DFT results

## Pb2WO5 (P4mm)
vdW-DF-cx results
formation energy per atom: -1.7 eV atom⁻¹

## magnesium metaphosphate (C2/c)
HSE06 hybrid DFT results
computed energy band gap: 7.8 eV

## KZn2Sb2 (I4/mmm)
r2SCAN+rVV10 results
net magnetization: 0.0 μB per atom

## BNi2Zn (P21/m)
r2SCAN meta-GGA results
net magnetization: 0.0 μB per atom

## BaNaSb (P-62m)
an optimally tuned hybrid (PBE-based, with a spin-orbit correction) results
computed Eg^dir − Eg (optimally tuned hybrid): 0.00 eV

## iron tellurate (P42/mnm)
r2SCAN meta-GGA results
crystallographic density Dx: 5.75 g/cc
decomposition energy (negative if stable): -74 meV atom⁻¹
atomisation energy per atom: 4.61 eV atom⁻¹

## Co2O6RbTe (R3)
r2SCAN+rVV10 results
V/N: 15 Å³/atom

## BaRu2O7 (C2)
r2SCAN meta-GGA results
crystallographic density Dx: 5.57 g/cc
atomisation energy per atom: 4.84 eV atom⁻¹

## rubidium monoxide (I41/amd)
r2SCAN+rVV10 results
V/N: 34 Å³/atom
lab value: Rb2O (Fm-3m): volume = 25.52 Å³/atom (diffraction)

## MnRh2 (Pnma)
r2SCAN meta-GGA results
crystallographic density Dx: 10.53 g/cc
atomisation energy per atom: 4.98 eV atom⁻¹
density of states at the Fermi energy: 0.982 per eV per atom

## Cd2PoTe (I-42d)
r2SCAN+rVV10 results
V/N: 36 Å³/atom

## Br8CrOs (P2)
r2SCAN+rVV10 results
formation energy per atom: -0.5 eV atom⁻¹

## CaN4P2 (I-4)
r2SCAN meta-GGA results
formation energy per atom: -1.0 eV atom⁻¹

## Mn2NiZn (Fm-3m)
r2SCAN meta-GGA results
formation energy per atom: -0.2 eV atom⁻¹

## B2ReV (Amm2)
r2SCAN meta-GGA results
bulk modulus B: 340 GPa

## AsCaNi (P63/mmc)
r2SCAN meta-GGA results
V/N: 19 Å³/atom

## AgSe2Y (I41/amd)
HSEsol results
computed direct band gap: 2.87 eV
crystallographic density Dx: 6.24 g/cc
decomposition energy (negative if stable): 51 meV atom⁻¹
lab value: AgSe2Y (orthorhombic, AgErSe2 type, P212121): density = 5.79 g/cm³ (X-ray density)

## WBeB (Pnma)
r2SCAN meta-GGA results
net magnetization: 0.0 μB per atom

## Sr2BeTeO6 (Fm-3m)
r2SCAN meta-GGA results
crystallographic density Dx: 5.99 g/cc
decomposition energy (negative if stable): 151 meV atom⁻¹
atomisation energy per atom: 4.98 eV atom⁻¹

## Cs3Sc2Br9 (P-3m1)
HSE06 hybrid DFT results
computed energy band gap: 4.1 eV

## LiMnP (Pnma)
HSE06 hybrid DFT results
V/N: 16 Å³/atom

## CsCuO2 (Cmcm)
HSE06 hybrid DFT results
computed direct band gap: 3.28 eV

## GdTaRu2 (Fm-3m)
r2SCAN meta-GGA results
shear modulus μ: 65 GPa
E-modulus: 175 GPa

## Ag2Br6Sn (R-3)
r2SCAN+rVV10 results
formation energy per atom: -0.6 eV atom⁻¹